Simulation summary

crystal; symmetry; case; expt.; functional; remark; V/N [Å3/atom]
Ti₂GeO; #65; -; -; PBE+U; -; 15
Sn₃GeO₈; #71; -; -; rigid-ion Morse (force field); -; 11
BiRuLa₂O₆; #146; under 10 GPa; -; PET-OMat-S (machine-learned potential); -; 14
Ga₂AlPAs₂; #156; -; -; PET-OMAD-S (machine-learned potential); -; 22
Hf₄CN₂; #67; -; -; PW91; -; 14
Ni2PCl; P-4m2; +1.6% biaxial strain in the (110) plane; -; PET-OMat-S (machine-learned potential); -; 16
InGaO₃; #8; under biaxial strain of -3% in the (100) plane; unstrained InGaO3 (P63/mmc): volume 11.42 Å³/atom (diffraction); PET-OMAD-S (machine-learned potential); -; 12
NaAg₄Sb₂; #166; uniaxial strain ∥ [11̄00]: +3%; -; PET-OMat-S (machine-learned potential); -; 24
ScAlB₂N₄; #1; ordering with P1 symmetry, 56% of pairs unlike; -; MACE-MPA-0 (machine-learned potential); doubtful: the cells may differ in a second way, such as a distortion that only some of them made, so their differences needn't come from the stated change; 11
LaGdB₁₂; #225; uniaxial strain ∥ [110]: -1%; -; PBEsol; -; 10
gold; #229; -; Au (Fm-3m): volume 16.88 Å³/atom (293 K, diffraction); optB88-vdW; -; 18
L12 TiPt₃; #221; -; volume 14.80 Å³/atom (diffraction); EAM (force field); -; 15